Simulation summary

GGA-PBEsol run on EuPd2Si2 in I4/mmm, no. 139 (remark: doubtful) finished: near-Fermi-level density of states (DOS, window half-width ≈ 0.2 eV) = 1.159 states/eV per atom, spin polarization near the Fermi level = 47.95 %
PBE+D3(BJ) run on trigonal tellurium in P3_121, no. 152, under biaxial strain of +3.6% in the (0001) plane finished: cell volume per atom = 33.5 A^3/atom [observed: unstrained Te (P3121): volume 34.00 Å³/atom (diffraction)]
DFT-LDA run on LuAuSSe in I4_1md, no. 109 finished: near-Fermi-level density of states (DOS, window half-width ≈ 0.2 eV) = 0.215 states/eV per atom
PET-MAD-S 1.6 (machine-learned potential) run on ordered Mo0.5W0.5Se3 in P4mm, no. 99 (remark: without LO-TO splitting) finished: highest phonon wavenumber at q = 0 (without LO–TO splitting) = 353 1/cm
r2SCAN+rVV10 run on Ba2TiRuO6 in P4/mmm, on the lattice of Sr2TiRuO6 (remark: doubtful) finished: magnetic moment per atom = 0.20 μ_B/atom
r²SCAN run on ordered Ge0.5Sn2.5N4 in Pm, no. 6 finished: electron effective mass = 0.13 m0
DFT-LDA run on ordered NaCl0.5I0.5 in R-3m, no. 166 finished: calculated lowest direct band-gap energy E_dir = 2.975 eV
EAM (force field) run on Pt3Ni3Al2 in Pmmm, no. 47 finished: bulk elastic modulus = 170 GPa
HSE06@PBE run on SiSbAsO7 in P63, +1.6% biaxial strain in the (11-20) plane finished: calculated E_g = 3.69 eV
GGA-PBEsol run on PdNiSi in P3m1, no. 156, +1.5% uniaxial strain parallel to [1-100] finished: ⟨ε_⊥⟩ = -0.841 %
PET-OMAD-S (machine-learned potential) run on C15 yttrium dialuminide, at the lattice parameters of LuAl2 finished: softest optical mode frequency at q = 0 (negative if unstable) = 156.0 1/cm
GGA-PBEsol run on CuInAsCl in I2_12_12_1, no. 24, under biaxial strain of +2% in the (100) plane finished: cell volume per atom = 24.4 A^3/atom
GGA-PBEsol run on Al4SbPAs2 in Pm, -2% biaxial strain in the (001) plane finished: calculated E_g = 0.29 eV
HSE06@PBE run on HfGe2SiO8 in P3, no. 143, under biaxial strain of +1.2% in the (0001) plane finished: calculated E_g = 5.31 eV
LAK run on ordered Hf0.25Ti0.75N in P4/mmm, no. 123 finished: total DOS at the Fermi energy = 0.417 states/eV per atom
r²SCAN run on TiO2 in P42/nmc, on the lattice of HfO2 finished: calculated E_g = 2.12 eV [observed: unstrained TiO2 (phase not stated): band gap 3.05 eV (above 800 K)]
GFN1-xTB (tight binding) run on NbMoS2Se2 in P-6m2, no. 187, under biaxial strain of +1.5% in the (0001) plane (remark: doubtful: it relaxed to a cell whose proportions differ from the given one's by over 8%) finished: cell volume per atom = 18.1 A^3/atom
DFT-LDA run on ordered Sr0.5Ca0.5O in R-3m, no. 166 finished: cell volume per atom = 14.7 A^3/atom
r²SCAN run on ordered Zr0.5Ti0.5Si2 in C2/m, no. 12, under biaxial strain of -1% in the (010) plane finished: longest Si–X distance (X = first-shell neighbor) = 2.888 Å, out-of-plane strain ε_⊥ for the (010) orientation = 0.653 %
WC run on NaGe2 in P-3m1, no. 164 finished: elastic Debye temperature θ_D = 234.1 K
DFT-LDA run on ScInO2Se in P2/m, no. 10 finished: cell volume per atom = 16.0 A^3/atom
PET-OMAD-S (machine-learned potential) run on fluorite-type PtAl2 in Fm-3m finished: bulk elastic modulus = 133 GPa
WC run on BaK2S2 in P-3m1 finished: calculated lowest direct band-gap energy E_dir = 2.972 eV
MACE-MPA-0 (machine-learned potential) run on zinc blende aluminum arsenide in F-43m, no. 216, +0.75% uniaxial strain parallel to [111] finished: energy relative to the unstrained structure = 0.501 meV/atom, uniaxial tensile stress (negative in compression) = 0.918 GPa